Simulation summary

C₆F₈O₄ (#2) (-3% [100] uniaxial strain) was studied in B3PW91, where its calculated band gap equals 4.66 eV.
NiPd5In4 (C2/m) was studied in GGA-PBEsol, where its bulk modulus equals 118 GPa.
Al₃Co₂Fe₇ (#71) (Immm atomic arrangement with 67% mixed pairs) was studied in GGA-PBEsol, where its density of states within about 0.4 eV of the Fermi level equals 0.981 states/eV per atom, its spin polarisation near the Fermi level equals -51.00 % and its largest spin moment on one atom equals 2.422 μB.
Within r²SCAN+D3(BJ)-ATM, ZrTi3B2 (P-1) (-0.75% biaxial strain in the (100) plane) is found to have a volume of 13.7 Å³ per atom.
Within r²SCAN, AgCuPt₈ (#83) is found to have a formation energy of -0.03 eV per atom.
Within LDA, Hg3ZnS2Te2 (P3m1) (-2.4% biaxial strain in the (0001) plane) is found to have a volume of 26.4 Å³ per atom.
ReSnS₄ (#12) was studied in HSE, where its density of states within about 0.2 eV of the Fermi level equals 0.141 states/eV per atom, its spin polarisation near the Fermi level equals 54.32 % and its largest spin moment on one atom equals 2.023 μB.
BiNS2Cl6 (Immm) was studied in TASK, where its calculated band gap equals 1.17 eV.
LiCrSe2 (R-3m) was studied in GGA-PBEsol (remark: without LO-TO splitting), where its highest zone-center phonon frequency equals 279 cm⁻¹.
When Ag2GeS3 (Cmc21) is measured, a = 11.788, b = 7.075, c = 6.343 Å (300 K, synchrotron powder XRD, on the paper's own axes). When unstrained Ag2GeS3 (orthorhombic, Cmc21) is measured, the density is 4.82 g/cm³ (experimental). Within HSE, Ag₂GeS₃ (#36) (-2.4% [010] uniaxial strain) is found to have a lattice constant a of 12.09 Å, a lattice constant b of 6.888 Å, a lattice constant c of 6.479 Å, a density of 4.736 g/cm³, a mean distance to the nearest neighbour of 2.307 Å and a shortest distance from Ag to its first shell of neighbours of 2.531 Å.
Within LDA, ZrHf₂S₅Se (#156) (remark: doubtful: the gap is so narrow that the bands may be inverted) is found to have a mean electron effective mass of 0.51 electron masses.
CuAgCo₆ (#12) was studied in EAM (force field), where its lowest optical phonon at the zone centre (negative if imaginary) equals 95.88 cm⁻¹.
Within HSE, AlCo₂Si₂ (#164) (-1% (0001) biaxial strain) is found to have a density of states within about 0.2 eV of the Fermi level of 0.201 states/eV per atom.
Within r²SCAN, SnIn₄Au₂ (#107) (-3.6% [001] uniaxial strain) is found to have a mean transverse strain of 1.792 %.
In the lab, FeNi3 (Pm-3m) shows a volume of 11.14 Å³/atom (diffraction). L12 FeNi₃ (#221) was studied in r²SCAN, where its volume equals 10.8 Å³ per atom.
Within HSE, CoRhMnSi (#216) (-1% (001) biaxial strain) is found to have a net magnetic moment of 1.26 μB per atom.
Within HSE, GaAlCoLa (#36) is found to have a calculated band gap of 0.00 eV.
Within SevenNet-0 (machine-learned potential), NbC (#187) (ε = +1.6% along [0001], all other strain components zero) is found to have an energy relative to the unstrained cell of 5.510 meV/atom and a uniaxial stress, positive in tension of 9.137 GPa.
Within r²SCAN, MnHgSeTe (#156) is found to have a density of states within about 0.2 eV of the Fermi level of 0.034 states/eV per atom, a spin polarisation near the Fermi level of 58.24 % and a largest spin moment on one atom of 4.493 μB.
Within HSE, MnIn₃Mg₂S₈ (#166) (at a pressure of 1.5 GPa) is found to have a net magnetic moment of 0.29 μB per atom.
Bi₄InSe₇ (#164) (-2% (0001) biaxial strain) was studied in r²SCAN+rVV10, where its energy relative to the unstrained cell equals 4.188 meV/atom and its mean in-plane stress, positive in tension equals -1.399 GPa.
Within GGA-PBEsol, Cr₄GdC₄ (#87) is found to have a formation energy of -0.26 eV per atom.
Zn₂Cd₃Se₅ (#44) was studied in Stillinger-Weber (force field), where its shear modulus (Hill average) equals 31.17 GPa, its Young's modulus (Hill average) equals 79.70 GPa, its Poisson's ratio (Hill average) equals 0.279, its longitudinal speed of sound in a polycrystal equals 4.259 km/s, its transverse speed of sound in a polycrystal equals 2.360 km/s and its elastic Debye temperature equals 265.6 K.
Within r²SCAN+rVV10, Be2Mg3Se2Te3 (R3m) (+2% biaxial strain in the (0001) plane, other dimensions held) is found to have a mean electron effective mass of 0.25 electron masses.